Computed values

Measurements on CoTiO3 (R-3) find an ordered moment of 3.08 μB (ilmenite, for Co, 1.5 K, neutron powder diffraction). We ran r2SCAN on ilmenite cobalt titanate and found that its largest atomic moment is 2.52 μB, its magnetisation is 0.00 T and its lead of parallel spins over the best other order is -5 meV per magnetic atom. We ran r2SCAN on Y2Co5B4 in Fmmm and found that its largest atomic moment is 0.55 μB, its magnetisation is 0.05 T, its size of the spin polarisation at Fermi level is 38 % and its lead of parallel spins over the best other order is 20 meV per magnetic atom. When LiVP₂O₇ (lithium vanadium pyrophosphate) in P2₁, no. 4 is calculated with r2SCAN+rVV10, the largest atomic moment is 1.53 μB, the magnetisation is 0.18 T and the lead of parallel spins over the best other order is 1 meV per magnetic atom. We ran r2SCAN on Cu₄MnSe₄ in P-43m, no. 215 and found that its largest atomic moment is 3.77 μB, its magnetisation is 0.00 T, its size of the spin polarisation at Fermi level is 0.00 % and its lead of parallel spins over the best other order is -9 meV per magnetic atom. Experimentally, Fe2GeO4 (Fd-3m) has an ordered moment of 4.05 μB (for Fe, the largest amplitude of a modulated moment, at 1.8 K, by neutron diffraction, on a powder). We ran r2SCAN+U on brunogeierite (iron orthogermanate) and found that its largest atomic moment is 3.48 μB, its magnetisation is 0.00 T and its lead of parallel spins over the best other order is -3 meV per magnetic atom. When MnTi₂F₉ in Cc, no. 9 is calculated with r2SCAN+U (remark: the magnetic order is undecided), the largest atomic moment is 4.19 μB, the magnetisation is 0.42 T and the lead of parallel spins over the best other order is 0.0 meV per magnetic atom. We ran r2SCAN on Fe₄Ni₃ in I4/mmm, no. 139 and found that its largest atomic moment is 2.94 μB, its magnetisation is 1.96 T, its size of the spin polarisation at Fermi level is 56 % and its lead of parallel spins over the best other order is 33 meV per magnetic atom. We ran r2SCAN on Co₃Sn₄ in C2/m, no. 12 and found that its largest atomic moment is 1.56 μB, its magnetisation is 0.00 T, its size of the spin polarisation at Fermi level is 0.00 % and its lead of parallel spins over the best other order is -17 meV per magnetic atom. We ran r2SCAN on Mn₂Pt₅Ga in Cmmm, no. 65 and found that its largest atomic moment is 4.12 μB, its magnetisation is 0.90 T, its size of the spin polarisation at Fermi level is 33 % and its lead of parallel spins over the best other order is 9 meV per magnetic atom. When CaCuGe₂O₆ in C2/c, no. 15 is calculated with r2SCAN+U, the largest atomic moment is 0.76 μB, the magnetisation is 0.00 T and the lead of parallel spins over the best other order is -4 meV per magnetic atom. We ran r2SCAN on Dy₆IrO₁₂ in R-3, no. 148 (remark: 4f moments left out; the magnetic order is undecided) and found that its largest atomic moment is 1.23 μB, its magnetisation is 0.14 T and its lead of parallel spins over the best other order is -3 meV per magnetic atom. When NiRhTeO₆ in P4₂nm, no. 102 is calculated with r2SCAN, the largest atomic moment is 1.70 μB, the magnetisation is 0.37 T and the lead of parallel spins over the best other order is 4 meV per magnetic atom. When Mg₂VO₃ in Immm, no. 71 is calculated with r2SCAN+U, the largest atomic moment is 2.18 μB, the magnetisation is 0.00 T and the lead of parallel spins over the best other order is -173 meV per magnetic atom. When Co₃Ni₈ in C2/m, no. 12 is calculated with PBEsol, the largest atomic moment is 1.73 μB, the magnetisation is 1.03 T, the size of the spin polarisation at Fermi level is 73 % and the lead of parallel spins over the best other order is 20 meV per magnetic atom. When Co₃Pd₄ in R-3m, no. 166 is calculated with PBEsol (remark: the magnetic order is undecided), the largest atomic moment is 1.88 μB, the magnetisation is 0.80 T, the size of the spin polarisation at Fermi level is 38 % and the lead of parallel spins over the best other order is 1 meV per magnetic atom. We ran r2SCAN+U on Co₄InO₈ in F-43m, no. 216 (remark: the magnetic order is undecided) and found that its largest atomic moment is 1.25 μB, its magnetisation is 0.09 T and its lead of parallel spins over the best other order is 0.0 meV per magnetic atom.